{"compound": "Ba₂Ag₆As₅", "space_group": "I4/mmm, tetragonal", "method": "SevenNet-l3i5 (machine-learned potential)", "formation enthalpy [eV atom⁻¹]": -0.39}
{"compound": "FePd₃Au(001) surface", "space_group": "C2/c, monoclinic", "system": "4.5 Å thick layer", "method": "PBEsol", "DOS within ~0.2 eV of EF [states/eV per atom]": 0.813, "DOS spin polarization near EF [%]": -64.00, "largest local spin magnetic moment μ_spin [Bohr magnetons]": 3.374}
{"compound": "GaBSb2", "space_group": "R3m", "method": "rev-vdW-DF2", "DOS within ~0.4 eV of EF [states/eV per atom]": 0.100}
{"compound": "K2VCl3F", "space_group": "Immm", "system": "(010) surface, 9.8 Å film", "method": "LDA+U", "remark": "not the ground state; doubtful: it includes the strain energy of another functional's geometry", "surface energy per unit area [J/m²]": 0.41}
{"compound": "platinum ditelluride", "space_group": "P6₃mc, hexagonal", "system": "two-dimensional structure, 4L", "measured": "PtTe2 (1T, P-3m1): work function 4.65 eV (single crystal, (001) face, ultraviolet photoelectron spectroscopy)", "method": "HSE06+D3(BJ)", "remark": "doubtful", "workfunction [eV]": 4.36}
{"compound": "Y₃RhGe₃", "space_group": "P-1, triclinic", "system": "neutral Ge monovacancy (VGe) (next to 1 Ge, 1 Rh and 7 Y), 28-atom supercell, elemental reference states", "method": "HSE06", "remark": "doubtful: it includes the strain energy of another functional's geometry", "energy of formation [eV]": 3.16}
{"compound": "BaPt", "space_group": "P6₃/mmc, hexagonal", "system": "Al-on-Pt substitution (AlPt), x_Al = 6.25%", "method": "revPBE0", "remark": "doubtful: the k-mesh, or the interpolation on it, may be too coarse", "calculated largest energy gap near the Fermi level [eV]": 0.497, "calculated E_LUMO − E_HOMO [eV]": 0.497, "total magnetic moment per cell [Bohr magnetons]": 1, "largest local spin magnetic moment μ_spin [Bohr magnetons]": 0.094}
{"compound": "CrAg₇", "space_group": "Fm-3m, cubic", "system": "neutral Ag monovacancy (VAg) (next to 10 Ag and 2 Cr), cell size N_atoms = 32", "method": "r2SCAN", "DOS within ~0.4 eV of EF [states/eV per atom]": 0.286, "DOS spin polarization near EF [%]": -7.05, "total magnetic moment per cell [Bohr magnetons]": 18.47, "largest local spin magnetic moment μ_spin [Bohr magnetons]": 4.204}